- SrPdBi₂O₆ in #146: PBEsol formation enthalpy -1.32 eV/atom
- ScCo₂Al in #225: HSE03 calculated electronic band gap 0.00 eV
- HfTiNbIn in #99: HLE17 density of states within about 0.2 eV of the Fermi energy 1.034 states/eV per atom, ⟨vF⟩ 3.087 10⁵ m/s
- Cs₃KPb₄O₆ in #146: r2SCAN directional harmonic mean hole mass ⟨1/mh*⟩⁻¹ 0.411 m_0, highest zone-center phonon frequency of the computed cell 591.3 1/cm, mixing energy relative to K₂Pb₂O₃ and Cs₂Pb₂O₃ in the I213 structure 11.23 meV per atom
- aluminum monoselenide in #71: HISS density of states within about 0.4 eV of the Fermi energy 0.343 states/eV per atom
- Ti₃Pt₃Sn₂Si in #156: HSE06 calculated Eg^dir 1.818 eV
- cyclohexasulfur (sulphur), 1 GPa: vdW-DF3-opt1 (remark: without LO-TO splitting) top zone-centre optical mode 432 1/cm [experiment: S (R-3) at ambient pressure: highest zone-centre phonon = 471 cm⁻¹ (183 K, Raman)]
- AlSiCN in #156, -0.8% axial strain in the [11-20] direction: PBEsol average volume per atom 10.4 Å³ per atom